Computed values

crystal & symmetry & system & theory & remark & result & measured \\
\hline
ordered Mg$_{0.5}$Zn$_{0.5}$O & P3m1, No. 156 & +2% (0001) biaxial strain & PET-OMat-S (machine-learned potential) & - & lowest optical phonon frequency at Γ (imaginary shown as negative) 138.2 cm-1 & - \\
InAgO & Cmme & at 15 GPa & DFT-PBEsol & - & calculated band-gap energy 0.0 eV & - \\
Ca$_2$FeO$_3$Cl & - & sheet, -1% equibiaxial in-plane strain & DFT-r2SCAN & - & mean density of states in a window of roughly ±0.2 eV centred on E$_F$ 0.131 states/eV per atom; spin polarisation of the electronic states near the Fermi level -49.90 %; maximum site-projected spin moment 3.887 μB & - \\
Si2GeO6 & C2 & - & DFT-PBE & - & volume 14 Å³ per atom & - \\
CdTaSbO$_6$ & F-43m, No. 216 & - & HSE03 & - & calculated lowest direct bandgap 1.602 eV & - \\
ZrCo$_6$Ge$_3$Si$_3$ & P-6m2, No. 187 & +0.8% strain applied along the [1-100] axis & DFT (LDA) & - & volume 12 Å³ per atom & - \\
ordered W$_{0.5}$Mo$_{0.5}$N & P-3m1, No. 164 & +1% (11-20) biaxial strain & SevenNet-0 (machine-learned potential) & - & E$_{strain}$ 3.977 meV per atom; mean in-plane stress σ$_∥$ (positive = tensile) 6.185 GPa & - \\
cubic perovskite strontium titanate & - & +1.5% strain applied along the [111] axis & DFT (LDA) & without LO-TO splitting & maximum zone-center phonon frequency (no LO-TO splitting) 558 cm-1 & unstrained SrTiO3 (cubic perovskite, Pm-3m): highest zone-centre phonon = 544 cm⁻¹ (single crystal, 300 K, infrared ellipsometry) \\